According to DFT (PBEsol), intermetallic Co3Pt2 (#164) ((0001) biaxial strain, ε = -1.5%) (remark: doubtful) has a magnetization M of 1.1 μB per atom.
According to AM05, indium bismuthide (#187) has a volume of 29 Å^3/atom. In experiments on InBi (P4/nmm), the volume is 29.88 Å³/atom (diffraction).
According to hybrid DFT (HSE06), intermetallic ZrPt7 (#225) ([111] axis strained uniaxially by +3%) has a calculated energy gap of 0.0 eV.
At the DFT (PBEsol) level, CsSrBi (P4/nmm) (remark: doubtful) shows an orientationally averaged electronic relative permittivity εr,∞ of 7.075 and a directionally averaged long-wavelength refractive index of 2.660.